Simulation summary

When the neutral Al vacancy (V_Al) (next to 10 Al) in Al₁₁FeLa (P1̄) (26-atom supercell) is calculated with r2SCAN-L, the density of states within about 0.4 eV of the Fermi level is 0.445 states/eV per atom.
When the (11-20) surface of CdS (R3m) (6.2 Å film) is calculated with LDA (remark: doubtful: it includes the strain energy of another functional's geometry), the surface energy is 0.5 J/m2.
When the Ag₆Au₇(101̄1) surface (R3̄m) (t_film = 4.6 Å) is calculated with HSE06 (remark: doubtful: the k-mesh, or the interpolation on it, may be too coarse), the density of states within about 0.2 eV of the Fermi level is 0.209 states/eV per atom.
When the neutral Al vacancy (V_Al) (site 2 of 4) in Al₇Ag (R3̄m) (in the silver-rich limit, using a cell of 32 atoms) is calculated with HSE06 (remark: doubtful: it includes the strain energy of another functional's geometry), the defect formation energy is 0.8 eV.
We ran LAK on helvite (Mn₄Be₃Si₃O₁₂S) (remark: not the ground state; doubtful: it includes the strain energy of another functional's geometry) and found that its energy of formation is -2.7 eV/atom.
We ran r2SCAN+rVV10 on the AgPdV₂S₄(112̄0) surface (P3̄m1) (t_film = 4.7 Å) and found that its density of states within about 0.2 eV of the Fermi level is 0.700 states/eV per atom.
We ran r2SCAN on BiSb₃O₂S₄ (Cm) and found that its mean distance from Bi to its 3 nearest neighbours is 2.209 Å and its mean distance from Sb to its 3 nearest neighbours is 2.445 Å.
We ran HISS on a film with its surfaces parallel to the (001) planes of Co₄Fe₃ (t_film ≈ 10 Å, surface ∥ parent {100}_cubic, outermost Co → Mn) and found that its net moment is 3.0 μB/atom.
When the PdCaSeO₆(112̄0) surface (P312) (t_film = 10.0 Å) is calculated with PBEsol, the surface energy is 1.4 J/m2.
As measured, undoped Bi2S3 (Pnma) has a band gap of 1.3 eV (298 K). We ran r2SCAN on a neutral Bi vacancy (site 3 of 3) in Bi2S3 (P-1) (30-atom cell) and found that its calculated widest gap near the Fermi level is 1.249 eV and its calculated gap between filled and empty levels is 0.000 eV.
In experiments on ZnS (F-43m), the band gap is 3.7 eV (295 K, optical transmission). We ran PBEsol on sphalerite (ZnS) and found that its calculated widest gap near the Fermi level is 2.083 eV and its calculated gap between filled and empty levels is 2.083 eV.
Experiment gives HfS (P-6m2) a = 3.375, c = 3.435 Å (hexagonal). We ran r2SCAN on WC-type HfS and found that its lattice constant a is 3.393 Å and its lattice constant c is 3.435 Å.
We ran BEEF-vdW on Co₃WTi₄ (P4/mmm) and found that its density of states within about 0.4 eV of the Fermi level is 1.062 states/eV per atom.
We ran optB88-vdW on a neutral Pd-on-Sn antisite (site 2 of 2) in TiPd12Sn3 (P4/mmm) (32-atom cell, from the pure elements) (remark: doubtful: it includes the strain energy of another functional's geometry) and found that its defect formation energy is 1.0 eV.
We ran r2SCAN on AlGa₂Fe₅ (I4/mmm) (remark: doubtful: it includes the strain energy of another functional's geometry) and found that its energy of formation is 0.0 eV/atom.
We ran LDA on the (100) surface of TiTa2Nb2 (C2/m) (13.4 Å film) and found that its density of states within about 0.2 eV of the Fermi level is 1.395 states/eV per atom.